Simulation summary

AM05 run on Li2Cl3 (space group R-3c, no. 167) (remark: doubtful: it includes the strain energy of another functional's geometry) finished: formation energy = -1.17 eV atom⁻¹
PBE+D3 run on BiAsN2F2 (space group C2/c), +4.5% shear strain between [001] and [010] (remark: doubtful: the k-points may have missed a band edge, or a crossing of bands) finished: electron band mass = 0.82 m_0
DFT (PBE) run on Li2CdSiO4 (space group C2221), +1.5% uniaxial strain along [001], other dimensions held finished: total energy per atom referenced to zero strain = 0.794 meV atom⁻¹, axial stress under uniaxial loading (tensile positive) = 1.752 GPa
DFT (PBE) run on PdCu2AuSn2 (space group I4mm, no. 107) finished: DOS near EF (about ±0.2 eV) = 0.313 states/eV per atom
DFT (PBEsol) run on RhPtCu2 (space group P4/mmm, no. 123) finished: density = 13.69 g/cm³, avg. NN distance rNN = 2.551 Å, unit-cell parameter a = 2.996 Å, c lattice constant = 5.743 Å, average Cu-site bond length (14 nearest neighbors) = 2.729 Å
DFT (PBEsol) run on TaVO4 (space group P-421m, no. 113) finished: computed energy band gap = 0.00 eV
PET-OMat-S (machine-learned potential) run on MnRuPtGa (space group F-43m, no. 216) finished: minimum optical phonon frequency ω_min at the Γ point (imaginary modes negative) = 149.2 cm-1
DFT (PBEsol) run on IrWO5 (space group Amm2, no. 38) finished: formation energy = -1.44 eV atom⁻¹
PBE+D3(BJ) run on Nb3MoS8 (space group Cm), +2.4% biaxial strain in the (100) plane, other dimensions held finished: avg. NN distance rNN = 2.452 Å, smallest first-neighbour distance of niobium = 2.429 Å, longest Nb–neighbour distance in the first coordination sphere = 2.505 Å
r2SCAN+rVV10 run on MoTaS3Se (space group P3m1, no. 156) (remark: doubtful: it includes the strain energy of another functional's geometry) finished: formation energy = -1.07 eV atom⁻¹
CHGNet 0.3.0 (machine-learned potential) run on austenite (iron) (remark: not the ground state) finished: volume = 10.7 Å³ per atom [measured: volume = 11.89 Å³/atom (diffraction)]
DFT (PBEsol) run on Te (tellurium) (space group Pm-3m, no. 221), ε_biax = -1.5% in the (110) plane finished: computed energy band gap = 0.00 eV [measured: unstrained Te (P3121): band gap = 0.34 eV (300 K)]
rSCAN run on GdScO3 (gadolinium scandate) (space group P3m1, no. 156) finished: electron band mass = 1.05 m_0
DFT (LDA) run on Cu2WS2Se2 (space group P2, no. 3), uniaxial strain ε = +4.5% along [010] finished: computed smallest direct gap = 1.383 eV
GFN1-xTB (tight binding) run on NbS2 (niobium disulfide) (space group P-3m1, no. 164), ε_biax = +2% in the (0001) plane finished: volume = 15.8 Å³ per atom
DFT (LDA) run on TaRuIrCo (space group Pmmm, no. 47) finished: DOS near EF (about ±0.2 eV) = 0.852 states/eV per atom, ⟨vF⟩ = 4.008 10⁵ m/s